Calculations on orthorhombic Ga₂TiO₄Se [Pnma, No. 62] with r2SCAN+U+rVV10 yield a calculated least direct gap of 0.23 eV. Calculations on monoclinic ScZrPS₆ [C2/c, No. 15] with r2SCAN+rVV10 yield a density of 2.74 g/cm³, an energy above competing phases of 64 meV/atom and a cohesive energy of 4.85 eV/atom. In experiments on SrC2 (I4/mmm), the volume is 19.09 Å³/atom (diffraction). Calculations on rhombohedral SrC₂ [R3̄m, No. 166] with AFQMC on the volume (with the RPA's size correction) yield a volume by AFQMC of 16.43 Å³ per atom, a correction by AFQMC to the volume of -1.1 % and a bulk modulus by AFQMC of 53 GPa. Calculations on tetragonal FeAlSb [P4/nmm, No. 129] with r2SCAN+rVV10 yield a volume of 18.0 Å³ per atom. With r²SCAN, we obtain for Ag3InGeO5 [C2/m] a net magnetic moment of 0.00 μB per atom. Experiment gives NdCrO3 (Pnma) a density of 7.088 g/cm³ (perovskite, from unit-cell volume). Calculations on orthorhombic NdCrO₃ with r²SCAN yield a density of 7.05 g/cm³ and an energy above competing phases of -116 meV/atom. With r²SCAN, we obtain for ZrRuO4 [I41md] a bulk modulus of 229 GPa. Calculations on AuVCl6 [P-1] with r2SCAN+U+rVV10 yield a density of 3.52 g/cm³ and an energy above competing phases of 56 meV/atom. With the RPA on formation and cohesion (on r2SCAN's orbitals), we obtain for monoclinic Ca₅As₈ [C2/m, No. 12] (remark: from grey As) a formation energy by the RPA of -0.92 eV per atom. Calculations on monoclinic CuCF₆ [P2₁, No. 4] with r2SCAN+rVV10 yield a largest atomic moment of 0.73 μB, a magnetisation of 0.00 T and a lead of parallel spins over the best other order of -25 meV per magnetic atom. With r2SCAN+rVV10, we obtain for hexagonal InAsSe₃ [P6₃mc, No. 186] a calculated least direct gap of 1.31 eV. With r2SCAN with spin-orbit coupling in second variation, we obtain for tetragonal Fe₄CoSiB₂ [I4/mcm, No. 140] an orbital moment of the most magnetic atom in r2SCAN of 0.046 μB. With r2SCAN+U, we obtain for cubic Cr₃V₅O₁₂ [I2₁3, No. 199] (remark: the magnetic order is undecided) a net magnetic moment of 0.95 μB per atom. With r²SCAN, we obtain for tetragonal Sc₂HfNbSi₂ [P4̄m2, No. 115] (remark: the magnetic order is undecided) a net magnetic moment of 0.06 μB per atom. Calculations on triclinic CuMn₂(PO₄)₃ [P1̄, No. 2] with HSE yield a calculated least direct gap of 2.32 eV, a density of 3.62 g/cm³ and an energy above competing phases of 64 meV/atom. With HSE, we obtain for Cs3RbCr3GeBr6Cl6 [R-3m] a calculated least direct gap of 1.62 eV. With r2SCAN+rVV10, we obtain for trigonal Sb₁₄B₁₉N₁₉Te₁₄S₇ [P3, No. 143] a volume of 19.8 Å³ per atom. With r²SCAN, we obtain for orthorhombic MnCoB₂ [Pmc2₁, No. 26] a volume of 8.0 Å³ per atom. With r²SCAN, we obtain for GaBN2 [P21] a density of 4.83 g/cm³, an energy above competing phases of 254 meV/atom and a cohesive energy of 5.41 eV/atom. Calculations on tetragonal ZnTiSb₂O₆ [I4̄2d, No. 122] with r2SCAN+rVV10 yield a density of 4.99 g/cm³, an energy above competing phases of 75 meV/atom and a cohesive energy of 4.93 eV/atom. With r²SCAN, we obtain for orthorhombic Yb₃Mg₂Si₃ [Cmcm, No. 63] (remark: the magnetic order is undecided) a largest atomic moment of 0.27 μB, a magnetisation of 0.03 T, a size of the spin polarisation at Fermi level of 85 % and a lead of parallel spins over the best other order of 0.9 meV per magnetic atom. When Li2O2 (P63/mmc) is measured, the volume is 8.37 Å³/atom (diffraction). With r²SCAN, we obtain for Li2O2 [C2/m] a volume of 8.8 Å³ per atom. With r2SCAN+rVV10, we obtain for monoclinic HfTiSe₃ [P2₁/m, No. 11] a largest atomic moment of 1.03 μB, a magnetisation of 0.00 T, a size of the spin polarisation at Fermi level of 0.00 % and a lead of parallel spins over the best other order of -28.7 meV per magnetic atom. With r2SCAN+U, we obtain for tetragonal FeTi₂O₆ [P4₂/mnm, No. 136] a largest atomic moment of 3.39 μB, a magnetisation of 0.00 T and a lead of parallel spins over the best other order of -6 meV per magnetic atom. With r²SCAN, we obtain for cubic Mn₃Ni₂₄Si₅ [Pm3̄m, No. 221] a shear modulus of 104 GPa and a Young's modulus of 270 GPa. Calculations on tetragonal Pb₂ZrTiO₆ [P4mm, No. 99] with r²SCAN yield a net magnetic moment of 0.00 μB per atom. Calculations on tetragonal MoFe₂Ga₄ (100) [I4/mmm, No. 139] with r²SCAN yield a surface energy of 1.73 J/m². Calculations on tetragonal MgBeC [P4/nmm, No. 129] with HSE yield a calculated least direct gap of 2.61 eV. With PBEsol+DMFT at 600 K with J = 0 eV and a fixed double counting, we obtain for monoclinic NiPd₅ [C2/m, No. 12] (j: 0.0, double counting: fixed, bands: pbesol, kelvin: 600) a magnetic ions' share of the states at the poorer edge of the gap by DMFT, taken as 0 if there is no gap or a wide band sets it of 0.00 %. With r2SCAN+U, we obtain for monoclinic ZnWO₃ [C2/m, No. 12] an energy above competing phases of 89 meV/atom. Calculations on Co2Zr2TaN5 [P21/m] with r²SCAN yield a volume of 10.9 Å³ per atom. Calculations on monoclinic CuZn₂O₃ [P2/m, No. 10] with r²SCAN yield a formation energy of -1.25 eV per atom.